1. Cu₃V₂O₈ (P1̄, #2): HSE06 hybrid DFT a-axis length 5.104 Å, cell parameter along the b axis 5.750 Å, length of lattice vector c 6.482 Å, ρ 4.215 g/cm³, mean nearest-neighbour (NN) spacing 1.747 Å; vs experiment: a = 5.18 Å (X-ray diffraction, on the paper's own axes), density = 4.5 g/cm³ (mcbirneyite, calculated from X-ray cell)
2. MgZrN2 (R-3m): r2SCAN meta-GGA a-axis length 3.212 Å, length of lattice vector c 15.37 Å, ρ 5.207 g/cm³, mean nearest-neighbour (NN) spacing 2.238 Å, average distance between Mg and its 6 nearest neighbours 2.286 Å
3. CaNi₃Al₂ (P6/mmm, #191), at p = 2 GPa: r2SCAN meta-GGA a-axis length 5.204 Å, length of lattice vector c 3.744 Å, ρ 5.108 g/cm³, mean nearest-neighbour (NN) spacing 2.501 Å, shortest Ni nearest-neighbour distance 2.400 Å, largest Ni–ligand distance in the first coordination shell 2.602 Å
4. FeSnF6 (R-3): r2SCAN meta-GGA a-axis length 5.202 Å, length of lattice vector c 14.08 Å, ρ 4.357 g/cm³, mean nearest-neighbour (NN) spacing 1.992 Å; vs experiment: a = 5.27, c = 14.063 Å (diffraction)
5. Ir₅Al₄Ge (P4/mmm, #123), -1% uniaxial deformation along [110]: DFT (PBEsol) a-axis length 2.915 Å, ρ 13.96 g/cm³, mean nearest-neighbour (NN) spacing 2.596 Å, shortest Al nearest-neighbour distance 2.578 Å, largest Al–ligand distance in the first coordination shell 3.301 Å
6. ZrTiS4 (P-3m1): r²SCAN+D3(BJ) a-axis length 3.548 Å, length of lattice vector c 11.50 Å, ρ 3.542 g/cm³, mean nearest-neighbour (NN) spacing 2.494 Å, shortest Ti nearest-neighbour distance 2.451 Å, largest Ti–ligand distance in the first coordination shell 2.451 Å
7. Cd₂OTe (P3m1, #156), at p = 1 GPa: r2SCAN meta-GGA a-axis length 3.993 Å, length of lattice vector c 6.941 Å, ρ 6.383 g/cm³, mean nearest-neighbour (NN) spacing 2.349 Å, mean bond length between the Te site and its 4 nearest neighbours 2.775 Å
8. Mn₂Sb (P4/nmm, #129): DFT (PBEsol) (remark: not the ground state) a-axis length 3.863 Å, length of lattice vector c 6.216 Å, ρ 8.294 g/cm³, mean nearest-neighbour (NN) spacing 2.611 Å; vs experiment: a = 4.088 Å (tetragonal), density = 7 g/cm³